{"formula": "Ni2ZnP", "sg": "Pmn21", "case": "no spin", "xc": "r²SCAN", "average volume per atom [Å³/atom]": 12.2}
{"formula": "K2GeV3O10", "sg": "No. 33", "xc": "r2SCAN+U", "calculated band-gap energy [eV]": 1.65}
{"formula": "VTiF6", "sg": "No. 148", "xc": "r2SCAN+U", "site magnetic moment (max.) [μB]": 2.11, "magnetization [T]": 0.32, "energy of the lowest non-ferromagnetic order relative to the ferromagnetic state [meV per magnetic atom]": 8}
{"formula": "NbCu2KS4", "sg": "No. 40", "xc": "r²SCAN", "volumetric mass density [g/cm3]": 3.41, "energy relative to the most stable decomposition products [meV per atom]": -8, "cohesive energy (E_coh) [eV per atom]": 4.36}
{"formula": "GaLiRb2F6", "sg": "No. 166", "xc": "r²SCAN", "volumetric mass density [g/cm3]": 4.30, "energy relative to the most stable decomposition products [meV per atom]": -25, "cohesive energy (E_coh) [eV per atom]": 4.22}
{"formula": "Sn2ZnYb2Li", "sg": "No. 187", "xc": "r²SCAN", "average volume per atom [Å³/atom]": 23.3}
{"formula": "Bi2RbF7", "sg": "No. 164", "xc": "HSE06", "net magnetization [μ_B/atom]": 0.00}
{"formula": "ReO3-type aluminium trifluoride", "xc": "r²SCAN", "shear modulus [GPa]": 84.3, "E [GPa]": 210}
{"formula": "Au2YLaSi2", "sg": "No. 187", "xc": "r²SCAN", "volumetric mass density [g/cm3]": 8.56, "cohesive energy (E_coh) [eV per atom]": 4.97, "density of states at the Fermi level [per eV per atom]": 0.452}
{"formula": "Mg2AlO5B", "sg": "No. 10", "xc": "HSE06", "calculated smallest direct gap [eV]": 5.07}
{"formula": "AgCsCl2", "sg": "No. 127", "xc": "r2SCAN+rVV10", "average volume per atom [Å³/atom]": 32.1, "lab value": "AgCsCl2 (Cmcm): volume 29.84 Å³/atom (diffraction)"}
{"formula": "Be4P2O5F8", "sg": "No. 5", "xc": "PBE", "formation enthalpy [eV per atom]": -2.80}